DFT results

Crystal & Symmetry & System & Method & Remark & Result & observed \\
\hline
LiMgBe$_{3}$N$_{3}$ & R$\bar{3}$m, rhombohedral & - & r²SCAN & - & density 2.82 g/cm³; signed distance to the hull of all other phases (positive above) 15 meV/atom; E$_{coh}$ 4.75 eV atom⁻¹ & - \\
CsLaOs4P4 & P4/mmm & - & PBE & - & E$_{form}$ -0.59 eV atom⁻¹ & - \\
Ba$_{4}$Sr$_{15}$O$_{19}$ & P$\bar{1}$, triclinic & - & r²SCAN & - & theoretical E$_{gap}$ 3.21 eV & - \\
Pt/Ru(0001) under −2% strain at 300 °C and 10000 Pa & - & - & RPBE & - & minimum site-exchange energy with the second layer 1.01 eV; activation energy for O + H 0.70 eV; OH + H reaction barrier 0.29 eV & - \\
MgO/NiO/Ag(100) at −0.3% strain & - & - & PBE & - & work function 3.52 eV; energy of ordering 150 meV; overlayer stress 1.97 N/m; W$_{sep}$ 0.842 J m-2 & - \\
In$_{2}$Hf$_{4}$N$_{3}$ & P$\bar{3}$m1, trigonal & - & r²SCAN & - & E$_{form}$ -1.31 eV atom⁻¹ & - \\
ZnAl$_{8}$As$_{9}$ & I$\bar{4}$m2, tetragonal & - & r²SCAN & - & density 3.86 g/cm³; signed distance to the hull of all other phases (positive above) 37 meV/atom; E$_{coh}$ 3.66 eV atom⁻¹; D(E$_{F}$) 0.29 per eV per atom & - \\
Rh$_{2}$Ga$_{2}$Ge & P$\bar{3}$m1, trigonal & - & r²SCAN & - & E$_{form}$ -0.51 eV atom⁻¹ & - \\
ZnGaAsI & P6$_{3}$/mmc, hexagonal & (0001) surface & r2SCAN+rVV10 & - & IE (semilocal DFT) 4.01 eV; electron affinity (semilocal DFT) 2.95 eV & - \\
CdSO4 (cadmium(II) sulfate) & I-42m & - & r²SCAN & - & signed distance to the hull of all other phases (positive above) 14 meV/atom & - \\
KVF6 & R-3m & - & HSE06 & - & theoretical E$_{gap}$ 4.84 eV & - \\
NdNiBN & P4/nmm & - & r²SCAN & 4f moments left out & magnetic moment per atom 0.00 μB per atom & - \\
700 °C-grown MgTe + 45% ZnTe alloy (anion share 1, Li dopant at 10^15.8 atoms/cm³) & - & - & r2SCAN & - & common logarithm of the number of holes per cubic centimeter 17.22; log10 of the compensating charge density in e/cm³ 13.34; supersaturation Δμ -1.16 eV & - \\
ilmenite-type TiSnO$_{3}$ & - & - & HSE06 & - & theoretical E$_{gap}$ 1.92 eV & band gap = 1.82 eV (powder, diffuse reflectance) \\
YOI & R$\bar{3}$m, rhombohedral & - & rev-vdW-DF2 & - & density 5.49 g/cm³ & - \\
AuNbS$_{2}$ & P$\bar{6}$m2, hexagonal & (10$\bar{1}$0) surface & PBE & - & surface energy γ 1.02 J m-2 & - \\